Simulation summary

- As3Ga2In in C2/m, monoclinic: HSE06 theoretical minimum direct energy gap 0.842 eV
- CsCl-type FH4N: HSE06 cell length a 3.289 Å, ρ 1.728 g/cm^3, mean nearest-neighbour (NN) spacing 1.164 Å, smallest first-neighbour distance of nitrogen 1.034 Å, largest N–ligand distance in the first coordination shell 1.034 Å; vs expt.: FH4N (solid, P63mc): density = 1.015 g/cm³ (298 K)
- BrTeTl3 in C2/m, monoclinic, +1.5% (100) biaxial strain: HSE06 theoretical band gap 0.96 eV
- AsIn4NPSb in Cm, monoclinic, ε = +1.5% along [010], all other strain components zero: HISS+SOC E_strained − E_unstrained 2.203 meV atom⁻¹, uniaxial stress (tension positive) 1.912 GPa
- CoIn2Sc3 in P4/mmm, tetragonal, +1.2% (110) biaxial strain: BEEF-vdW atomic volume 20.7 Å³ per atom
- CNVW in Pm, monoclinic: PBEsol ρ 11.53 g/cm^3, mean nearest-neighbour (NN) spacing 2.110 Å, cell length a 4.876 Å, unit cell dimension b 2.744 Å, lattice parameter c 5.617 Å, ∠(a, c) of the conventional cell 90.03 degrees
- Ge2Pd in Pnnm, orthorhombic: GAM theoretical band gap 0.00 eV
- YPtSb in F-43m, -2.25% uniaxial strain along [111]: r²SCAN0 theoretical band gap 1.45 eV; vs expt.: unstrained YPtSb (F-43m): band gap = 0.16 eV (high-temperature resistivity)
- Br5HfIRb2 in I4mm, tetragonal, shear strain of +1.5% between the [110] and [001] directions: HSE06 theoretical minimum direct energy gap 3.789 eV
- TaVCu6Zn4 in I4/mmm, at 5 GPa: r²SCAN frequency of the lowest Γ-point optical mode (negative values denote imaginary frequencies) 92.79 cm^-1
- NbRu2 in I4/mmm, tetragonal: PBEsol single-crystal elastic constant C13 188.3 GPa, single-crystal elastic constant C33 402.9 GPa, single-crystal elastic constant C44 48.65 GPa, Drude plasma energy ħω_p averaged over directions 5.916 eV, ab-plane unscreened plasma frequency 6.695 eV, c-axis Drude plasma frequency 3.918 eV
- Sr3Sc4O9 in R3: MACE-MPA-0 (machine-learned potential) single-crystal elastic constant C44 37.98 GPa, polycrystalline Poisson's ratio ν (Hill average) 0.290, longitudinal wave velocity of the polycrystalline aggregate 6.797 km s⁻¹, polycrystalline transverse sound velocity 3.699 km s⁻¹, Debye temperature derived from elastic moduli 508.6 K